WC-type niobium mononitride (space group No. 187) (-3% [11$\bar{2}$0] uniaxial strain, lateral dimensions fixed) was studied in r2SCAN meta-GGA, where its mean distance to the closest neighbouring atom equals 2.204 Å, its shortest Nb nearest-neighbour distance equals 2.204 Å and its longest center-to-vertex distance in the Nb coordination polyhedron equals 2.226 Å.
Measurements on unstrained Cu2ZnSnSe4 (I-4) find a highest zone-centre phonon of 236 cm⁻¹ (powder, Raman). Within r2SCAN meta-GGA, stannite-type CZTSe (-0.8% [110] uniaxial strain) (remark: without LO-TO splitting) is found to have a top zone-centre optical mode of 229 cm^-1.
Ir1 K1 S2 (space group No. 160) was studied in WC, where its theoretical minimum direct energy gap equals 1.221 eV.
Within r2SCAN meta-GGA, As1 In3 P1 Sb1 (space group No. 44) is found to have a lowest zone-center optical phonon frequency (negative if imaginary) of 44.15 cm^-1, an average κ$_{L}$ at 300 K of 12.91 W/(m K) and a directionally averaged lattice thermal conductivity at 300 K without isotope scattering of 12.96 W/(m K).
Within TPSS, ordered Hf$_{0.5}$Ti$_{0.5}$Ge (space group No. 166) is found to have a formation energy per atom of -0.56 eV per atom.
Within r2SCAN meta-GGA, C5 Pb1 Si4 (space group No. 160) is found to have a theoretical band gap of 0.21 eV.
As measured, CaTiF6 (R-3m) has a volume of 16.99 Å³/atom (diffraction). CaTiF6 (space group Fm-3m) was studied in HSEsol, where its mean atomic volume equals 17.1 Å³/atom.
Within rVV10, As4 O7 (space group No. 2) is found to have a mean atomic volume of 13.2 Å³/atom.
Ag1 Si1 Sr1 (space group No. 194) was studied in r2SCAN-L, where its mean atomic volume equals 25.3 Å³/atom.
Bi3 Sb1 Y4 (space group No. 65) was studied in r2SCAN meta-GGA, where its ρ$_{calc}$ equals 7.353 g/cm³, its mean distance to the closest neighbouring atom equals 3.136 Å, its a equals 8.905 Å, its cell length b equals 12.59 Å, its c-axis lattice parameter equals 4.449 Å and its average distance from the Bi site to its 6 nearest neighbors equals 3.155 Å.
Experimentally, HgS (phase not stated) has a formation enthalpy of -58.2 kJ/mol (298 K). HgS (mercuric sulfide) (space group No. 136) was studied in AM05, where its formation energy per atom equals -0.25 eV per atom.
Mn1 Sb1 Sn1 Sr1 (space group No. 63) was studied in vdW-DF-cx, where its net spin moment equals 0.98 μ_B/atom.
Within r2SCAN meta-GGA, NaO (sodium peroxide) (space group No. 187) is found to have a maximum phonon frequency at Γ (simulation cell) of 775.2 cm^-1.
Within r2SCAN meta-GGA, Nb1 Si6 V1 W1 (space group No. 42) is found to have a DOS within ~0.2 eV of E$_{F}$ of 0.300 states/eV per atom.
Within DFT (PBEsol), Mo2RuIr5Al4 (space group I4/mmm) is found to have a lowest zone-center optical phonon frequency (negative if imaginary) of 103.1 cm^-1.
ordered Si$_{0.5}$Ge$_{0.25}$Sn$_{0.25}$ (space group No. 160) (under an applied pressure of 2 GPa) was studied in DFT (PBEsol), where its DOS within ~0.2 eV of E$_{F}$ equals 0.092 states/eV per atom.
Within PET-OMat-S (machine-learned potential), F6 Ni2 Sr1 (space group No. 162) is found to have a lowest zone-center optical phonon frequency (negative if imaginary) of 106.5 cm^-1.
Within DFT (PBEsol), Gd1 O1 Se2 Te1 (space group No. 129) is found to have a lowest zone-center optical phonon frequency (negative if imaginary) of 35.34 cm^-1.
Within r2SCAN meta-GGA, Ag5 Au1 (space group No. 123) is found to have a mean atomic volume of 17.3 Å³/atom.
Within r2SCAN meta-GGA, Br3 Cl1 F4 K1 Rb3 (space group No. 38) is found to have a formation energy per atom of -2.01 eV per atom.
Within rVV10, I1 Te1 Y1 (space group No. 59) (remark: doubtful) is found to have a directional harmonic mean hole mass ⟨1/m$_{h}$*⟩⁻¹ of 0.429 m₀.
Within PET-MAD-S 1.6 (machine-learned potential), Rb2Cs2Zn4As3P (space group Cm) is found to have a mean atomic volume of 28.9 Å³/atom.
Ta2Ru2RhCo3 (space group C2/m) was studied in HSE06 hybrid DFT, where its DOS within ~0.2 eV of E$_{F}$ equals 0.501 states/eV per atom, its polycrystalline shear modulus in the Voigt-Reuss-Hill approximation equals 154.3 GPa, its Young's modulus (Voigt–Reuss–Hill average) equals 392.5 GPa, its Poisson's ratio (Voigt–Reuss–Hill average) equals 0.272, its longitudinal wave speed c$_{L}$ in a polycrystal equals 6.064 km/s and its aggregate shear-wave velocity V$_{S}$ equals 3.395 km/s.
Ga4 N2 P1 Sb1 (space group No. 115) was studied in HSE12, where its theoretical band gap equals 0.00 eV.